DFT results

ThTe$_2$Se (P2$_1$/m); DFT-r2SCAN; net magnetic moment μ 0.0 μB/atom
KLa(CO3)2 (R-3); r2SCAN+rVV10; shear modulus 13 GPa; elastic modulus 36 GPa
BaNd$_2$Fe$_2$O$_7$ (P4$_2$/mnm); r2SCAN+U (remark: 4f moments left out); net magnetic moment μ 0.0 μB/atom
K$_3$FeO$_4$ (Pnma); DFT-r2SCAN; calculated VBM–CBM gap 0.4 eV
YPt$_2$In (Fm-3m); DFT-r2SCAN; formation energy from the elements -1.0 eV/atom
LiNbO3-type LiReO$_3$; DFT-r2SCAN; cell volume per atom 10 Å3/atom
MnPdAu (Cmmm); DFT-r2SCAN; maximum magnetic moment on an individual atom 4.20 μ_B; magnetization 0.00 T; absolute value of the spin polarization at E$_F$ 0.0 %; min(E$_{non}$-FM) − E$_{FM}$ -96 meV per magnetic atom
RbAc$_2$AsS$_2$ (P-3m1); r2SCAN+rVV10; mass fraction released as S in the first step 1.4 %
Pb$_2$Hg$_4$CdF$_{10}$ (I4/mmm); HSE06, on r2SCAN's cells; derivative of the HSE06 energy gap with respect to ln V 4.76 eV; pressure derivative of the HSE06 energy gap -85.0 meV per GPa
MgSnN$_2$ (R-3m); DFT-PBE; net magnetic moment μ 0.0 μB/atom
Ta5AlGe2 (I4/mcm); DFT-PBE; cell volume per atom 17 Å3/atom
EuGdN$_2$ (P4/mmm); DFT-r2SCAN; maximum magnetic moment on an individual atom 6.93 μ_B; magnetization 2.42 T; absolute value of the spin polarization at E$_F$ 100 %; min(E$_{non}$-FM) − E$_{FM}$ 16 meV per magnetic atom
NaSi$_2$BO$_6$ (C2), gap: HSE06, wavelength: 589, thickness: 500; DFT-r2SCAN; calculated E$_P$ at the smallest direct gap 0.01 eV
Hg$_2$ZnTe$_2$Cl$_2$ (I2$_1$2$_1$2$_1$); r2SCAN+rVV10; mass per unit volume 6.44 g/cm^3; decomposition energy (negative if stable) 31 meV/atom; cohesive energy of the solid 2.21 eV/atom
HfIrBe (P6$_3$/mmc); DFT-r2SCAN; net magnetic moment μ 0.0 μB/atom
CuGeO$_3$ (Pnma); DFT-r2SCAN; net magnetic moment μ 0.0 μB/atom
CeCd2F8 (I-42m); DFT-r2SCAN; bulk modulus B$_0$ 96 GPa
CaCoNi$_4$ (P6/mmm); DFT-r2SCAN; mass per unit volume 6.83 g/cm^3; decomposition energy (negative if stable) 44 meV/atom; cohesive energy of the solid 4.28 eV/atom; density of states at the Fermi level 0.76 per eV per atom
Si3(NH3)Cl11N (P3); r2SCAN+D4; mass per unit volume 1.38 g/cm^3; decomposition energy (negative if stable) 178 meV/atom
BCl3 (P63/m); r2SCAN+rVV10; cell volume per atom 25 Å3/atom; vs measured: volume = 26.21 Å³/atom (diffraction)
SrMnN (P4/nmm); DFT-r2SCAN; net magnetic moment μ 0.0 μB/atom
LiCuTe (P6$_3$mc); r2SCAN+rVV10; formation energy from the elements -0.6 eV/atom
TlGdS$_2$ (R-3m); r2SCAN+rVV10; mass per unit volume 6.72 g/cm^3; decomposition energy (negative if stable) -42 meV/atom; cohesive energy of the solid 4.89 eV/atom
BaSr5O6 (Cmmm); DFT-HSE06; calculated VBM–CBM gap 4.0 eV